First-principles data

formula & symmetry & case & theory & theoretical E$_{gap}$ [eV] & measured \\
\hline
TaV2B2 & P4/mbm & - & r²SCAN & 0.00 & - \\
Lu2O3 & R-3c & no spin & r²SCAN+U & 4.60 & Lu2O3 (cubic, Ia-3): band gap = 5.8 eV \\
monoclinic CsAgFeF$_6$ & C2/c & - & r²SCAN+U & 1.01 & - \\
Sr3P2S8 & R-3m & - & G0W0 with spin-orbit coupling & 3.15 & - \\
trigonal LiSrAlSb$_2$ & P3m1 & - & HSE & 0.44 & - \\
tetragonal LiLaTa$_2$O$_7$ & I$\bar{4}$m2 & - & HSE & 3.85 & - \\
Cs2PtCl2F4 & I4/mmm & - & HSE & 3.46 & - \\
cubic Rb$_2$NaTlF$_6$ & Fm$\bar{3}$m & - & HSE & 5.69 & - \\
cubic Rb$_2$TlScF$_6$ & Fm$\bar{3}$m & - & r²SCAN0 & 7.08 & - \\
spinel cadmium gallate & Fd$\bar{3}$m & - & r²SCAN+rVV10 & 2.35 & band gap = 3.5 eV (powder, diffuse reflectance) \\
monoclinic ordered YSe$_{1.5}$S$_{0.5}$ & Pc & - & HSE & 1.03 & - \\
tetragonal CsMgP & P4/nmm & - & GGA-PBE & 1.42 & - \\
KCaBiI6 & P312 & - & HSE & 3.01 & - \\
cubic Ni$_3$AlH & Pm$\bar{3}$m & - & r²SCAN & 0.00 & - \\
hexagonal Na$_2$Se (sodium selenide) & P$\bar{6}$2m & - & HSE & 2.42 & - \\
tetragonal La$_3$O$_3$TeI & P4/nmm & - & HSE & 2.91 & - \\
orthorhombic CsVO$_2$F$_2$ & Amm2 & - & r²SCAN & 2.57 & - \\
WSb2O6 & Pc & - & HSE & 2.77 & WSb2O6 (P-1): band gap = 2.38 eV (nanostructure, UV-vis absorption edge of a suspension) \\
orthorhombic MgMnS$_2$ & Pnnm & - & r²SCAN+rVV10 & 1.62 & - \\
2H-MoTe2 & P63/mmc & - & r²SCAN+D4 & 0.91 & band gap = 0.83 eV (2H hexagonal) \\
monoclinic PdIF & Pc & - & HSE & 1.23 & - \\
orthorhombic ordered InSb$_{0.2}$As$_{0.8}$ & Imm2 & - & HSE & 0.07 & - \\
tetragonal thallium monosulfide & I4/mcm & - & DD-r²SCANH with spin-orbit coupling & 1.17 & band gap = 0.94 eV (thermal gap from electrical transport) \\
orthorhombic Rb$_2$Te$_3$ & Pnma & - & HSE & 1.40 & - \\